First-principles data

Formula & Symmetry & Case & Theory & Remark & Result & expt. \\
\hline
tetragonal ordered GaP0.2As0.8 & I-4m2 & biaxially strained by +0.8% in the (001) plane & LDA & - & calculated smallest direct gap 0.366 eV & GaP0.2As0.8 (alloy, F-43m): band gap = 1.67 eV (polycrystal, 1e+17 carriers per cm³, 300 K, direct, electroreflectance) \\
rhombohedral ordered InSe0.75S0.25 & R3m & biaxially strained by -1% in the (0001) plane & HSE06+D3(BJ) & - & calculated smallest direct gap 1.438 eV; energy relative to the unstrained cell 1.612 meV/atom; mean in-plane stress, positive in tension -0.965 GPa & - \\
orthorhombic AuBiOSe & Cmme & - & GGA-PBEsol & - & volume 19.1 Å³/atom & - \\
rhombohedral TlSiP & R3m & lattice fixed to that of AlSiP & r²SCAN & doubtful: a control may not isolate what it is meant to, or may not be quite as described & calculated smallest direct gap 0.487 eV & - \\
monoclinic Na2BiInS4 & P2/m & - & GGA-PBEsol & - & bulk modulus 46 GPa & - \\
rhombohedral Cd3Pb2STe4 & R3m & lattice fixed to that of Cd3Hg2STe4 & HSE & - & calculated band gap 1.00 eV & - \\
tetragonal Cs2TaOF5 & I4mm & - & MACE-MPA-0 (machine-learned potential) & - & volume 23.4 Å³/atom & - \\
tetragonal Si3Ge2Sn & I-4m2 & - & vdW-DF3-opt2 & - & bulk modulus 70 GPa & - \\
monoclinic GdYO2F2 & C2/m & - & r²SCANh & - & volume 13.4 Å³/atom & - \\
orthorhombic W3VC4 & Cmm2 & - & GGA-PBEsol & - & volume 10.0 Å³/atom & - \\
tetragonal Ir3Ga2Al & P4/mmm & - & MACE-MPA-0 (machine-learned potential) & - & elastic constant C44 91.67 GPa; Poisson's ratio (Hill average) 0.377; longitudinal speed of sound in a polycrystal 4.816 km/s; transverse speed of sound in a polycrystal 2.139 km/s; elastic Debye temperature 298.1 K & - \\
tetragonal Au2HgPbTe4 & I-42m & lattice fixed to that of Au2HgGeTe4 & r²SCAN & - & density of states within about 0.2 eV of the Fermi level 0.275 states/eV per atom & - \\
cubic Al4LaY & F-43m & - & LDA & - & density of states within about 0.2 eV of the Fermi level 0.671 states/eV per atom & - \\
hexagonal Cd2MnS3 & P6_3mc & - & r²SCAN & not the ground state & volume 24.3 Å³/atom & - \\
triclinic Ba2YLuO5 & P1 & - & GGA-PBEsol & - & shear modulus (Hill average) 44.04 GPa; Young's modulus (Hill average) 114.2 GPa; highest zone-centre vibration of the computed cell 644.7 cm⁻¹; energy of mixing from Ba2Lu2O5 and Ba2Y2O5 in the Ima2 structure -0.039 meV/atom; Poisson's ratio (Hill average) 0.297; longitudinal speed of sound in a polycrystal 4.871 km/s & - \\
MnP-type NiSi & - & -1% [100] uniaxial strain & r²SCAN+rVV10 & - & volume 11.8 Å³/atom & unstrained NiSi (Pnma): volume = 12.10 Å³/atom (diffraction) \\
monoclinic PbHgS2 & P2_1/m & lattice fixed to that of PbSnS2 & HSE & - & calculated band gap 0.96 eV & - \\
tetragonal BaMg4Ge3 & P4/mmm & - & r²SCAN & - & formation energy -0.49 eV/atom & - \\
wurtzite InSb & P63mc & -0.75% uniaxial strain along [0001] & PET-OMat-S (machine-learned potential) & without LO-TO splitting & highest zone-center phonon frequency 164 cm-1 & unstrained InSb (zincblende, F-43m): highest zone-centre phonon = 179.6 cm⁻¹ (300 K, polarized micro-Raman) \\
1T-HfS2 & - & +3% shear, axes [1-100] and [11-20] & AK13 & - & calculated band gap 1.80 eV & unstrained HfS2 (P-3m1): band gap = 1.9 eV \\
Ge3Si & Pmma & -1.5% biaxial strain in the (010) plane & rVV10 & - & volume 22.7 Å³/atom & - \\
CoIrAg & I4mm & on the lattice of CoNiAg & GGA-PBEsol & without LO-TO splitting & highest zone-center phonon frequency 303 cm-1 & - \\
YTi2N3 & I4/mmm & on the lattice of YZr2N3 & r²SCAN+SOC & - & density of states within about 0.2 eV of the Fermi level 0.445 states/eV per atom & - \\
BaMgPt2In & F222 & - & HISS+SOC & - & density of states within about 0.4 eV of the Fermi level 0.403 states/eV per atom & - \\
tetragonal CaNiGe & P4/nmm & - & GGA-PBEsol & - & resistivity from phonons at 300 K (in the basal plane) 24.91 μΩ cm; resistivity from phonons at 300 K (along c) 55.26 μΩ cm; electron-phonon coupling constant λ 0.456; electrons' mean free path at 300 K 4.668 nm & - \\
OsTlOCl4 & C2/m & - & LDA & - & volume 20.2 Å³/atom & - \\
rhombohedral CsBrF6 & R-3m & biaxially strained by +1.5% in the (11-20) plane & PET-OMat-S+D3(BJ) (machine-learned potential) & - & energy relative to the unstrained cell 0.551 meV/atom; mean in-plane stress, positive in tension 0.304 GPa & - \\
rhombohedral GeSnO3 & R-3c & - & r²SCAN & - & hole mass (harmonic mean over directions) 1.298 m_e & - \\
Ca2Au3Si & R-3m & - & GGA-PBEsol & - & density of states within about 0.2 eV of the Fermi level 0.363 states/eV per atom; shear modulus (Hill average) 37.67 GPa; Young's modulus (Hill average) 99.67 GPa; elastic constant C11 150.8 GPa; elastic constant C12 68.97 GPa; elastic constant C13 64.73 GPa & - \\
rhombohedral ordered Sc0.6Al0.4N & R-3m & biaxially strained by +1% in the (0001) plane & evGW0@r²SCAN & - & calculated smallest direct gap 2.983 eV & - \\
GaAlS3 & Cc & +0.5% uniaxial strain along [001] & HSE & - & calculated smallest direct gap 3.350 eV & - \\
orthorhombic ordered HgSe0.75Te0.25 & Pmm2 & - & GGA-PBEsol & - & formation energy -0.19 eV/atom & - \\